First-principles data

* tetragonal PtO: DFT-PBE volume 13.2 Å^3/atom [observed: volume = 12.34 Å³/atom (diffraction)]
* Si3B4O12 [I-43d]: DFT-r2SCAN volume 13.9 Å^3/atom
* IrYC [P42/mmc]: r2SCAN+rVV10 volume 16.3 Å^3/atom
* TlAuAgLa [F-43m]: DFT-PBE volume 24.5 Å^3/atom
* SrBi2O4 [I4/mmm]: DFT-HSE06 volume 18.7 Å^3/atom
* β-VLi3O4: r2SCAN+rVV10 volume 10.3 Å^3/atom [observed: volume = 10.65 Å³/atom (diffraction)]
* BaNi2H6 [P6/mmm]: DFT-r2SCAN volume 9.9 Å^3/atom
* Sm2Te3 [Pnma]: DFT-r2SCAN volume 32.0 Å^3/atom
* Lu2SbCl2 [P-3m1]: r2SCAN+rVV10 volume 26.1 Å^3/atom
* CuSe [P4/nmm]: DFT-PBEsol volume 18.2 Å^3/atom [observed: CuSe (P63/mmc): volume = 19.31 Å³/atom (diffraction)]
* AlBe2LiS4 [I-42m]: DFT-r2SCAN volume 16.7 Å^3/atom
* Ga4Zn4Au [I4/mmm]: DFT-r2SCAN volume 16.0 Å^3/atom
* Hg7MgK2 [P4/mbm]: DFT-r2SCAN volume 27.9 Å^3/atom
* PbBrCl [F-43m]: DFT-r2SCAN volume 31.1 Å^3/atom
* YSiB [Imma]: DFT-r2SCAN volume 15.0 Å^3/atom
* LuAlF6 [P42/mcm]: DFT-r2SCAN volume 10.9 Å^3/atom
* Li4AgI [R-3m]: optB86b-vdW volume 20.5 Å^3/atom
* WOBr3 [Immm]: r2SCAN+D4 volume 25.7 Å^3/atom
* GaCr2Sc [I4/mmm]: r2SCAN+rVV10 volume 16.2 Å^3/atom
* BiBaRa [I4/mmm]: r2SCAN+rVV10 volume 46.8 Å^3/atom
* Heusler SnNi2Lu [Fm-3m]: r2SCAN+rVV10 volume 15.7 Å^3/atom [observed: volume = 15.97 Å³/atom (diffraction)]
* NdNi2As2 [I4/mmm]: DFT-r2SCAN volume 16.6 Å^3/atom [observed: NdNi2As2 (P4/nmm): volume = 16.15 Å³/atom (diffraction)]
* LiCuO2 [C2/m]: DFT-r2SCAN volume 9.3 Å^3/atom
* Hg2B5O9Cl·H2O [P1]: DFT-PBEsol volume 10.7 Å^3/atom